Calculated properties

Crystal  Symmetry  System  Method  Atomic volume [A^3/atom]  observed
3R-MoS2  R3m, No. 160  uniaxial strain ε = +1.5% along [11-20]  LDA  17.1  unstrained MoS2 (R3m): volume = 17.68 Å³/atom (diffraction)
cubic Al3BN4  P-43m, No. 215  biaxially strained by +0.5% in the (110) plane  MS0  9.3  -
orthorhombic Zr3MoCN3  Amm2, No. 38  -  PET-MAD-S 1.6 (machine-learned potential)  11.8  -
Y3SbSe2  Immm  -  PBEsol  24.9  -
rhombohedral RhAl3S6  R-3, No. 148  uniaxial strain ε = +1.6% along [0001]  r2SCAN+SOC  17.7  -
NbAuAg  Cmme  -  HSE06  17.5  -
tetragonal Li2HgSiTe4  I-42m, No. 121  -  r2SCAN  30.6  -
tetragonal BaAg2SiSe4  I-42m, No. 121  biaxially strained by +0.5% in the (001) plane  PET-OMAD-S (machine-learned potential)  25.4  -
hexagonal InYAl  P63/mmc, No. 194  -  HSEsol+SOC  22.2  -
AcAgOTe  P4/nmm  -  PBEsol  22.7  -
CaLi4P2  R-3m  -  r2SCAN+SOC  16.6  -
monoclinic PdSiS3  C2/m, No. 12  -  optB88-vdW  20.9  -
Zr2TaSn  Cmcm  -  PBEsol  20.4  -
Zr3S2Se2Te2  P3m1  -  vdW-DF3-opt1  25.4  -
tetragonal YZr2Al  P4/mmm, No. 123  -  r2SCAN  22.6  -
TaNbPt2Zn8  C2/m  -  SG4  14.6  -
trigonal CaYZn2Ge2  P-3m1, No. 164  -  HSE06  21.2  -
tetragonal HfTi2InB  P4/mmm, No. 123  -  PBEsol  16.8  -
OsGaTl  I4mm  -  r2SCAN  17.9  -
rhombohedral Pb3Sn2SeTe4  R-3m, No. 166  biaxially strained by -0.8% in the (11-20) plane  r2SCAN  32.4  -
W2Nb2CN  P3m1  -  PET-MAD-S 1.6 (machine-learned potential)  13.1  -
rhombohedral ordered InAs0.8Sb0.2  R3m, No. 160  uniaxial strain ε = +1.5% along [11-20]  GFN1-xTB (tight binding)  29.5  -
orthorhombic In3P2As  C222, No. 21  -  LDA  25.5  -
tetragonal Ni3Cu  P4/mmm, No. 123  -  LDA  10.2  -
rhombohedral Ba2HgO3  R-3m, No. 166  -  HSE06  22.7  -
MnP-type PtGe  Pnma, No. 62  -  PBEsol  16.2  volume = 16.08 Å³/atom (diffraction)
rhombohedral CdGa4Bi4Te  R3m, No. 160  biaxially strained by -1.5% in the (11-20) plane  PET-OMat-S+D3(BJ) (machine-learned potential)  32.3  -
hexagonal TaNbCN  P-6m2, No. 187  -  SevenNet-0 (machine-learned potential)  11.4  -
rhombohedral Pb4CdSTe4  R-3m, No. 166  -  r2SCAN0+SOC  31.2  -
orthorhombic Cs2AuAs  Cmcm, No. 63  2 GPa  PBEsol  32.0  -
orthorhombic TaW3Nb2  Cmm2, No. 35  -  PET-MAD-S 1.6 (machine-learned potential)  17.0  -
LuTa2Ge2  I4/mmm  -  r2SCAN  19.0  -